Computed values

1. cubic perovskite CsHgF3: r²SCAN+rVV10 cell volume per atom 19 A^3/atom; vs measured: volume = 19.09 Å³/atom (diffraction)
2. monoclinic Fe2Ga2GeN5 in C2: r2SCAN cell volume per atom 11 A^3/atom
3. hexagonal LiBaVO4 in P6_3: r2SCAN cell volume per atom 15 A^3/atom
4. Na2LiAuO2 in Fmmm: r2SCAN cell volume per atom 16 A^3/atom